DFT results

Task: estimate the PBE result for ZnTlInO4 [#160] (remark: without LO-TO splitting).
Answer: ω_max(Γ) 550 1/cm

Task: estimate the r2SCAN result for Na2CO3 [C2/m].
Answer: electron effective mass 0.61 m_0

Q: What does MACE-MPA-0 (machine-learned potential) give for Mg2HgS3 [P3m1]?
A: The volume per atom is 24.5 Å^3/atom.

Q: What does MACE-MPA-0 (machine-learned potential) give for TaNbC [#156]?
A: The shear modulus (VRH average) is 104.9 GPa, the E_VRH is 277.4 GPa, the elastic tensor component C11 is 438.6 GPa, the elastic tensor component C12 is 166.1 GPa, the elastic tensor component C13 is 166.8 GPa and the elastic tensor component C33 is 458.4 GPa.

Q: What does PBEsol give for cubic PbZrO3 (under 8 GPa)?
A: The volume per atom is 13.6 Å^3/atom.
Experiment gives PbZrO3 (Pbam) at ambient pressure a volume of 14.27 Å³/atom (100 K, diffraction).

Q: What does SevenNet-l3i5 (machine-learned potential) give for ordered CdSe0.25Te0.75 [#156] (remark: without LO-TO splitting)?
A: The ω_max(Γ) is 168 1/cm.

Task: estimate the PBEsol result for ordered Ge1.5Si1.5N4 [#6].
Answer: electron effective mass 0.38 m_0

Task: estimate the PBE result for fcc Ir [Fm-3m].
Answer: crystallographic density D_x 21.99 g/cc, ⟨d_NN⟩ 2.738 Å, lattice constant a 3.872 Å and mean bond length between the Ir site and its 12 nearest neighbours 2.738 Å
In the lab, it shows a density of 22.5 g/cm³ (cubic) and a = 3.839 Å (fcc, synthetic).

Q: What does optB88-vdW give for YTaBr7Cl [P1] (+2.4% biaxial strain in the (100) plane) (remark: doubtful)?
A: The electron effective mass is 1.89 m_0.

Task: estimate the PBEsol result for ordered Hf0.5Ti0.5N [#123].
Answer: Debye characteristic temperature from elastic data 644.5 K

Q: What does r2SCAN give for ordered Hf0.25Zr0.75O2 [#115]?
A: The volume per atom is 11.2 Å^3/atom.

Q: What does PBE+U give for CaCrGeO5 [#15]?
A: The volume per atom is 12.2 Å^3/atom.

Task: estimate the PET-OMat-S (machine-learned potential) result for Sc2YGaN4 [Pmmm].
Answer: softest optical mode frequency at q = 0 (negative if unstable) -136.4 1/cm

Q: What does vdW-DF-cx give for Bi2O2Te [#139] (remark: doubtful: it includes the strain energy of another functional's geometry)?
A: The ΔE_f is -1.04 eV per atom.

Task: estimate the AM05 result for MgZnO2 [P3m1].
Answer: shear modulus (VRH average) 41.92 GPa, E_VRH 113.4 GPa, elastic tensor component C11 205.1 GPa, elastic tensor component C12 118.1 GPa and elastic tensor component C13 99.15 GPa

Q: What does r2SCAN+D3(BJ) give for Sn5ZnO6 [#25] (under uniaxial strain of -1% in the [010] direction)?
A: The calculated bandgap is 0.21 eV.

Q: What does r2SCAN give for ZrV5CN5 [P3m1]?
A: The DOS near E_F (about ±0.4 eV) is 0.412 states/eV per atom.

Task: estimate the PBEsol result for ZrVCN [#123] (remark: doubtful).
Answer: compression modulus 276 GPa

Task: estimate the PBEsol result for InGa2P3 [#44] (under 2 GPa).
Answer: volume per atom 21.2 Å^3/atom

Task: estimate the PBE result for alpha-MnTe [#194] (-3% equibiaxial strain in (0001)).
Answer: largest local spin magnetic moment μ_spin 4.062 μ_B, E_strained − E_unstrained 11.19 meV/atom, average in-plane stress (tensile positive) -2.477 GPa and avg. Fermi velocity v_F 3.502 10⁵ m/s
Measurements on unstrained MnTe (NiAs type, P63/mmc) find an ordered moment of 5 μB (for Mn).

Q: What does PBEsol give for AgLaNCl [R3m]?
A: The volume per atom is 19.8 Å^3/atom.

Q: What does PBEsol give for Y2CuO4 [#139] (under 4 GPa)?
A: The volume per atom is 11.8 Å^3/atom.

Task: estimate the PBEsol result for ZrSi2O6 [#21].
Answer: crystallographic density D_x 2.619 g/cc, ⟨d_NN⟩ 1.659 Å, lattice constant a 5.186 Å, b-axis length 9.908 Å, cell length c 6.006 Å and mean bond length between the Zr site and its 4 nearest neighbours 1.946 Å

Task: estimate the rev-vdW-DF2 result for AlB3N3P [#44] (under 6 GPa).
Answer: volume per atom 10.3 Å^3/atom

Task: estimate the PBEsol result for TaNb3N4 [Imm2] (+1.2% biaxial strain in the (001) plane).
Answer: volume per atom 10.6 Å^3/atom

Task: estimate the PBEsol result for YGaAl2N4 [P3m1] (remark: doubtful: the cell is unstable against strain in DFT).
Answer: elastic tensor component C11 272.1 GPa, elastic tensor component C12 96.69 GPa, elastic tensor component C13 103.3 GPa, elastic tensor component C33 292.2 GPa and elastic tensor component C44 -23.66 GPa

Task: estimate the PBE+D3(BJ) result for GeSSe [P3m1].
Answer: shear modulus (VRH average) 22.29 GPa, E_VRH 56.36 GPa, elastic tensor component C11 127.1 GPa, elastic tensor component C12 43.86 GPa, elastic tensor component C13 16.24 GPa and elastic tensor component C33 34.52 GPa

Task: estimate the HSE06+D3(BJ) result for Ga2NSb [#156].
Answer: calculated bandgap 0.00 eV

Q: What does PET-OMat-S (machine-learned potential) give for CoCuGa2 [#31] (remark: without LO-TO splitting)?
A: The ω_max(Γ) is 253 1/cm.

Task: estimate the LDA result for La2Mg3Cd5 [Amm2] (remark: doubtful: it includes the strain energy of another functional's geometry).
Answer: ΔE_f -0.17 eV per atom

Q: What does PET-MAD-S 1.6 (machine-learned potential) give for ordered Hf0.5Zr0.5Ge0.5Si0.5O4 [#82] (under uniaxial strain of -1.6% in the [001] direction)?
A: The E_strained − E_unstrained is 2.218 meV/atom and the axial stress under uniaxial loading (tensile positive) is -4.532 GPa.

Q: What does PBEsol give for Sn4Si3C [P3m1]?
A: The calculated bandgap is 0.00 eV.